Q: What does PBE give for In4PAs2Sb (Pmm2, No. 25) (remark: doubtful)?
A: The θ_D from the mean sound velocity is 231.1 K.

When unstrained TiSe2 (P-3m1) is measured, the volume is 21.80 Å³/atom (diffraction).
Q: What does PBE+D3(BJ) give for 1T-TiSe2 (P-3m1) (-2.4% biaxial strain in the (0001) plane)?
A: The mean atomic volume is 20 Å³ per atom.

Measurements on CsCu2Cl3 (Cmcm) find an optical gap of 4.33 eV (film, 90 K, optical absorption).
Q: What does PBEsol give for CsCu2Cl3 (Cmcm, No. 63) (biaxially strained by +0.8% in the (001) plane)?
A: The calculated lowest direct band-gap energy E_dir is 1.911 eV.

Task: estimate the PET-OMAD-S (machine-learned potential) result for KHF2 (I4/mcm) (+2.4% biaxial strain in the (110) plane, other dimensions held).
Answer: elastic strain energy 2.997 meV per atom and mean in-plane normal stress in the tension-positive convention 1.422 GPa

Task: estimate the PBEsol result for MnFe6Pt (P4/mmm, No. 123) (remark: doubtful).
Answer: volumetric mass density 10.81 g/cc, avg. NN distance r_NN 2.470 angstrom, cell length a 3.534 angstrom, cell parameter along the c axis 7.195 angstrom and average Fe-site bond length (12 nearest neighbors) 2.514 angstrom

Q: What does PBEsol give for Zr3CN (R-3, No. 148)?
A: The mean atomic volume is 15 Å³ per atom.

Q: What does LDA give for ZrNb4VN6 (P3m1) (at 4 GPa)?
A: The D(E) averaged from about 0.4 eV below to about 0.4 eV above E_F is 0.531 states/eV per atom.

Q: What does PET-OMat-S (machine-learned potential) give for MgMo4Al (C2/m)?
A: The formation energy from the elements is 0.1 eV/atom.